Simulation summary

Crystal & Space group & System & measured & Theory & Remark & Magnetic moment per atom [μ_B/atom] \\
\hline
manganese palladium antimonide (MnPd$_2$Sb) & No. 221 & - & MnPd2Sb (L2_1 Heusler, Fm-3m): saturation moment per atom = 1.1 μB & TPSS & - & 1.09 \\
Ca2MnNbO6 & P21/c & - & - & r2SCAN & - & 0.40 \\
MnGeO3 & R3 & on the lattice of MnSnO3 & - & PBE & - & 0.00 \\
lead cobalt zinc oxide (Pb$_2$CoZnO$_4$) & No. 123 & - & - & PBEsol & - & 0.25 \\
lanthanum yttrium vanadium oxide (LaYV$_2$O$_6$) & No. 164 & collinear AFM, moments changing sign from one (0001) plane to the next & - & PBEsol & - & 0.00 \\
Fe$_3$Pt$_2$Pd$_3$Ni$_4$ intermetallic & No. 10 & - & - & PW91 & - & 1.14 \\
RuNiAg$_2$ intermetallic & No. 123 & - & - & PBE & - & 0.45 \\
strontium chromium vanadium oxide (Sr$_2$CrVO$_6$) & No. 225 & - & - & PBE & - & 0.27 \\
cesium lithium cobalt fluoride (CsLiCoF$_4$) & No. 123 & - & - & rVV10 & not the ground state & 0.43 \\
MnFe$_2$Pd$_3$Ni$_6$ intermetallic & No. 25 & - & - & r2SCAN & - & 1.28 \\
VSi3C4 & P3m1 & - & - & r2SCAN & - & 0.11 \\
tungsten vanadium nitride (W$_4$VN$_5$) & No. 87 & - & - & LDA & - & 0.21 \\
L10 CoNi & - & at p = 10 GPa & Co0.5Ni0.5 (alloy, Fm-3m) at ambient pressure: saturation moment per atom = 1.14 μB & PBEsol & - & 1.16 \\
manganese niobium oxide (MnNbO$_4$) & No. 65 & - & - & PBE & not the ground state & 0.67 \\
Mn2OS & P-6m2 & at 10 GPa & - & LAK & - & 2.50 \\
Pb2FeNbO6 & P4/mmm & -1% uniaxial strain along [001] & - & PBE & not the ground state & 0.40 \\
Co2RuSi & Fm-3m & on the lattice of Co2MnSi & - & LDA & doubtful & 0.66 \\
RhCo intermetallic & No. 156 & +1.2% isotropic strain within the (0001) plane & - & rSCAN & - & 1.28 \\
gallium iron oxide (GaFeO$_3$) & No. 155 & - & GaFeO3 (orthorhombic Pc2_1n, Pna21): saturation moment per atom = 0.09 μB (ceramic, 5 K, vibrating sample magnetometry) & PBE & not the ground state & 1.00 \\
barium calcium cobalt oxide (BaCa$_2$Co$_6$O$_{12}$) & No. 174 & - & - & r2SCAN & - & 0.00 \\
Mg2Mn2N & P4/mmm & - & - & PBE & not the ground state & 0.90 \\
half-Heusler DyPtBi & - & +0.5% isotropic strain within the (001) plane & - & PBE & doubtful: the cells may be in different spin or electronic states, so their differences needn't come from the stated change & 1.60 \\
MgMnGe$_2$N$_4$ & No. 8 & - & - & LDA & not the ground state & 0.61 \\
manganese aluminum carbide (Mn$_3$AlC) & No. 221 & at p = 2.5 GPa & Mn3AlC (Pm-3m): net moment = 0.72 μB/atom (extrapolated to 0 K, from the saturation magnetisation, on an induction-melted alloy) & PBEsol & - & 0.77 \\